Simulation summary

With DFT (LDA), we obtain for Pt4SSe5Te2 (P3m1) a DOS near E_F (about ±0.4 eV) of 0.312 states/eV per atom. Calculations on HfNb5CN5 (#156) (pressure: 8 GPa) with DFT (LDA) yield a DOS near E_F (about ±0.4 eV) of 0.402 states/eV per atom. Calculations on ZrP5 (#63) with DFT (LDA) yield a DOS near E_F (about ±0.4 eV) of 0.358 states/eV per atom. With DFT (LDA), we obtain for SnSi3 (P3m1) (at 1.5 GPa) a DOS near E_F (about ±0.4 eV) of 0.137 states/eV per atom. Calculations on B2NAs (#6) (+4.5% [001]/[010] shear strain) with r2SCAN+D4 yield a DOS near E_F (about ±0.4 eV) of 0.110 states/eV per atom. Calculations on Sn5Si6 (#15) (pressure: 6 GPa) with DFT (PBE) yield a DOS near E_F (about ±0.4 eV) of 0.431 states/eV per atom. Calculations on W3VS8 (#44) (under uniaxial strain of +0.5% in the [100] direction) with PBE+D3(BJ) yield a DOS near E_F (about ±0.4 eV) of 0.237 states/eV per atom, an energy difference ΔE with respect to the unstrained lattice of 0.276 meV per atom and a uniaxial stress (tension positive) of 1.114 GPa. Calculations on ScMn6Sn6 (#191) (AFM stacking of FM (0001) layers) with DFT (PBE) yield a DOS near E_F (about ±0.4 eV) of 0.687 states/eV per atom and a maximum spin magnetic moment on a single atom of 2.612 μ_B. Experimentally, ScMn6Sn6 (P6/mmm) has an ordered moment of 2.19 μB (for Mn, 2 K, neutron diffraction). With DFT (LDA), we obtain for TaSeTe (#156) a DOS near E_F (about ±0.4 eV) of 0.724 states/eV per atom. With DFT (PBEsol), we obtain for Hf3Zr3CN5 (#10) a DOS near E_F (about ±0.4 eV) of 0.293 states/eV per atom. Calculations on NiPtAg2Au4 (P4/mmm) with PW91 yield a DOS near E_F (about ±0.4 eV) of 0.493 states/eV per atom. With DFT (PBE), we obtain for Mo2RuCuAl8 (Pmm2) (-2% biaxial strain in the (001) plane) a DOS near E_F (about ±0.4 eV) of 0.464 states/eV per atom. With DFT (PBE), we obtain for Nb2CN (#227) a DOS near E_F (about ±0.4 eV) of 0.367 states/eV per atom and a total energy with respect to the P4/mmm-ordered phase of -29.89 meV per atom. Calculations on HfZr2NbO8 (Pmm2) with rev-vdW-DF2 (remark: doubtful) yield a DOS near E_F (about ±0.4 eV) of 0.256 states/eV per atom. Calculations on CrFeCuGa (#99) (pressure: 16 GPa) with LAK yield a DOS near E_F (about ±0.4 eV) of 0.521 states/eV per atom and a maximum spin magnetic moment on a single atom of 3.482 μ_B. Calculations on FePt2Ni9 (#123) with DFT (LDA) yield a DOS near E_F (about ±0.4 eV) of 1.319 states/eV per atom, a spin polarization near E_F of -45.37 % and a maximum spin magnetic moment on a single atom of 2.716 μ_B.